Simulation summary

GeV₅ (Cmmm) by r2SCAN+rVV10 → calculated band gap 0.00 eV
hafnon (hafnium(IV) silicate) by DFT (r2SCAN) → formation energy -3.45 eV per atom; vs lab value: formation enthalpy -2050.6 kJ/mol (hafnon (zircon structure), 298 K, drop solution calorimetry)
NbCuGe (P4/nmm) by DFT (r2SCAN) → density 8.61 g/cm³, energy above competing phases -6 meV/atom, cohesive energy 5.08 eV/atom, states at Fermi level 0.18 per eV per atom
Pb4BiFeTi4O15 (Cmm2) by r2SCAN+U → density 7.58 g/cm³, energy above competing phases 6 meV/atom
Sr4SbAsO (I4mm) by r2SCAN+rVV10 → formation energy -1.86 eV per atom
Ag₂BeGeS₄ (I4̄) by hybrid DFT (HSE06) → calculated least direct gap 2.66 eV, calculated band gap with spin-orbit coupling 2.65 eV
zincblende magnesium monosulfide by r2SCAN+rVV10 → bulk modulus 61 GPa; vs lab value: MgS (Fm-3m): bulk modulus 78.9 GPa
ScMnGe (P-62m) by DFT (r2SCAN) → formation energy -0.68 eV per atom
T1-pentamolybdenum trisilicide by the RPA on a reaction (on r2SCAN's orbitals) → energy given off on taking up solid S by the RPA 1.28 eV per S atom
Ag₃AsSe₄ (Pmn2₁) by hybrid DFT (HSE06) → calculated band gap 0.93 eV
BClN₂Sr₂ (Pnma) by DFT (r2SCAN) → magnetic moment 0.00 μB per atom
Cu₂SSe₂Zn (Cmc2₁), (110) surface by DFT (r2SCAN) → surface energy 0.44 J/m²
AlMo₅V₆ (Immm), (123) surface by DFT (r2SCAN) → surface energy 2.75 J/m²
HfZn2Sn (P4/mmm), (110) surface by DFT (r2SCAN) → work function 3.99 eV
orthorhombic trizirconium tetranitride by hybrid DFT (HSE06) → volume 12.3 Å³ per atom; vs lab value: Zr3N4 (I-43d): volume 10.94 Å³/atom (diffraction)
AsCaNi₂Si (I4mm), (105) surface, non-spin-polarized by DFT (r2SCAN) → surface energy 1.16 J/m²
AlGaTe₄Zn (I4̄) by DFT (r2SCAN) → bulk modulus 34 GPa
Bi₂Ti₄V (I4/mcm) by DFT (r2SCAN) → magnetic moment 0.00 μB per atom
chromium diselenide (CrSe₂) (P3̄m1) by r2SCAN+rVV10 → formation energy -0.65 eV per atom
yttrium orthoborate (YBO₃) (R3̄c) by hybrid DFT (HSE06) → magnetic moment 0.00 μB per atom
CrSiZr (Pnma) by DFT (r2SCAN) → bulk modulus 126 GPa
FePTa (Pnma), (112) surface, non-spin-polarized by DFT (r2SCAN) → surface energy 2.44 J/m²
Cu₂O₃Sr (Cmmm) by r2SCAN+U → largest atomic moment 0.59 μB, magnetisation 0.00 T, lead of parallel spins over the best other order -167 meV per magnetic atom
InS₄Sb (I4̄) by DFT (r2SCAN) → formation energy -0.34 eV per atom
CrReOF₅·4H₂O (P2₁) by r2SCAN+U+rVV10 → bulk modulus 40 GPa
KBiP2S6 (P21), (001) surface by r2SCAN+rVV10 → surface energy 0.30 J/m²
Heusler MnNi₂Sb, (110) surface by DFT (r2SCAN) → work function 4.39 eV
AuLiS (Fddd), (010) surface by DFT (r2SCAN) → surface energy 0.47 J/m²
Y2Cl3 (C2/m) by hybrid DFT (HSE06) → calculated least direct gap 1.34 eV, calculated band gap with spin-orbit coupling 1.22 eV; vs lab value: optical gap 1.14 eV (at room temperature, from optical reflectance, on a pressed powder)
Ga4Al2O9 (P-3c1) by DFT (r2SCAN) → density 5.70 g/cm³, energy above competing phases 20 meV/atom, cohesive energy 5.41 eV/atom
Cu₂HgS₃SiTe (Cm) by DFT (r2SCAN) → electronic permittivity by r2SCAN 9.55
benitoite-type BaO₉Si₄ by hybrid DFT (HSE06) → calculated band gap 6.24 eV